First-principles data

ordered W0.75Mo0.25 (010) (Cmmm), 4.5 Å film by PET-OMat-S (machine-learned potential) → surface energy 2.93 J/m²
WNbGe2Si2 (010) (Cm), 8.2 Å film by PBEsol → mean distance to the nearest neighbour 2.591 Å, distance between the film's outermost nuclei 6.690 Å, shortest distance between two atoms 2.514 Å
magnesium tin nitride (11-20) (R3m), 6.8 Å film by PBE+rVV10L (remark: doubtful: it includes the strain energy of another functional's geometry) → surface energy 1.50 J/m²
ordered InSb0.5As0.5 (P-4m2) by PBE → energy of mixing from InSb and InAs in the F-43m structure 21.02 meV/atom
HgCdSTe (11-20) (P3m1), 6.6 Å film by LDA (remark: doubtful: it includes the strain energy of another functional's geometry) → surface energy 0.34 J/m²
WSSe (P-3m1), nanosheet, 4 layers by optB88-vdW → calculated smallest direct gap 1.742 eV; vs experiment: WSSe (alloy, P63/mmc): optical gap = 1.77 eV (1 layer, micro-photoluminescence peak)
Cs2TiBrICl4 (I4mm), (100) surface, 7.4 Å film by B3LYP → calculated smallest direct gap 3.045 eV
Al7P2As2Sb3 (Cm), Si substituting for As (site 1 of 2), 1 in 6 by PBEsol → lattice constant a 7.107 Å, lattice constant b 4.104 Å, lattice constant c 23.88 Å, mean distance from the doped site to its 4 nearest neighbours 2.440 Å, change in volume per atom -0.106 %
GaIn5As6 (010) (Cm), 13.0 Å film by PET-OMat-S (machine-learned potential) → surface energy 0.45 J/m²
PdNiLi4As4 (100) (C2/m), 12.6 Å film by PET-OMat-S (machine-learned potential) → surface energy 0.25 J/m²
Tl3AsSe2S (Cm) by r²SCAN → density 7.092 g/cm³, mean distance to the nearest neighbour 2.647 Å, lattice constant a 7.544 Å, lattice constant b 9.886 Å, lattice constant c 6.243 Å, β of the conventional cell 118.0 °
pentatantalum trisilicide (Fmmm), V_Ta[0] defect (11-fold site), 32-atom cell, Si-rich by PBEsol (remark: doubtful) → formation energy 2.20 eV
Mo3NbCN3 (P3m1), Se_N defect (site 2 of 3), 1 in 12 by LDA → density of states within about 0.4 eV of the Fermi level 0.393 states/eV per atom
Cd3Ir3Th2La (Amm2) by r²SCAN → calculated band gap 0.00 eV
rocksalt indium monoarsenide (001) (Fm-3m), 14.1 Å film by PBEsol+SOC → calculated band gap 0.00 eV; vs experiment: bulk InAs (phase not stated): band gap = 0.36 eV (300 K, thermal band gap)
wurtzite gallium monophosphide (11-20), 9.7 Å film by PBE → calculated band gap 1.59 eV; vs experiment: GaP (P63mc): band gap = 2.19 eV (nanostructure, film, 10 K, photoluminescence excitation)
chalcopyrite silver gallium ditelluride by PET-OMat-S (machine-learned potential) → volume 31.7 Å³ per atom; vs experiment: volume = 29.51 Å³/atom (diffraction)
cesium silicofluoride (Fm-3m) by HSE06@PBE → calculated band gap 9.41 eV
In3Al2P4Sb (Cm) by PET-OMat-S+D3(BJ) (machine-learned potential) → shear modulus (Hill average) 31.13 GPa, Young's modulus (Hill average) 80.52 GPa, Poisson's ratio (Hill average) 0.293, Vickers hardness (empirical estimate) 4.701 GPa, longitudinal speed of sound in a polycrystal 4.960 km/s, transverse speed of sound in a polycrystal 2.683 km/s
M-YTaO4 (C2/c), Hf substituting for Y, 1 in 4 by PBE → lattice constant a 6.922 Å, lattice constant b 10.91 Å, lattice constant c 5.073 Å, mean distance from the doped site to its 8 nearest neighbours 2.239 Å, change in volume per atom -3.205 %
YMn6Sn2Si2Ge2 (P6/mmm) by PW91 → density of states within about 0.4 eV of the Fermi level 0.561 states/eV per atom, spin polarisation near the Fermi level 1.83 %, largest spin moment on one atom 2.091 μB
ordered K0.8Na0.2Cl (11-20) (R-3m), 8.8 Å film by PET-OMAD-S (machine-learned potential) → surface energy 0.26 J/m²
ordered In0.5Sc0.5N (010) (Cm), 7.1 Å film by PBEsol → calculated band gap 1.33 eV
NaH6Al3Se2O14 (R-3m) by PBEsol → lattice constant a 7.057 Å, lattice constant c 17.08 Å